{"formula": "Co5Ge", "sg": "Amm2", "xc": "PBEsol+DMFT", "theoretical Eg [eV]": 0.0}
{"formula": "Re", "sg": "Pm-3n", "xc": "WC", "theoretical Eg [eV]": 0.0, "expt.": "Re (P63/mmc): band gap 0 eV (a metal, no gap)"}
{"formula": "NiPt", "sg": "Pm-3m", "case": "with the lattice vectors of NiAl", "xc": "LAK", "theoretical Eg [eV]": 0.0, "expt.": "unstrained Pt0.5Ni0.5 (alloy, disordered fcc, Fm-3m): band gap 0 eV (a metal, no gap)"}
{"formula": "AgHg2InTe4", "sg": "I-42m", "xc": "HSE06", "theoretical Eg [eV]": 0.4}
{"formula": "ScZrFeCo", "sg": "P4mm", "xc": "r2SCAN", "theoretical Eg [eV]": 0.0}
{"formula": "RbMoTeO6", "sg": "P312", "case": "uniaxial strain ε = -0.5% along [0001]", "xc": "PBEsol", "theoretical Eg [eV]": 0.0}
{"formula": "HfPtSi", "sg": "F-43m", "case": "at 7.5 GPa", "xc": "HSE06", "theoretical Eg [eV]": 1.9}
{"formula": "MgHfN2", "sg": "R-3m", "case": "at 2.5 GPa", "xc": "SCAN0", "theoretical Eg [eV]": 3.2}
{"formula": "B3P2Sb", "sg": "Imm2", "case": "at 6 gigapascals", "xc": "r²SCANh", "theoretical Eg [eV]": 1.2}
{"formula": "SrZnO2", "sg": "Cmcm", "xc": "HSE06", "theoretical Eg [eV]": 3.8, "expt.": "SrZnO2 (Pnma): band gap 3.95 eV (nanostructure, optical absorption edge)"}
{"formula": "In4AlN3Sb2", "sg": "Imm2", "xc": "HISS", "theoretical Eg [eV]": 0.0}
{"formula": "Mg3ZnO4", "sg": "P4/nmm", "xc": "HSE06", "theoretical Eg [eV]": 4.5}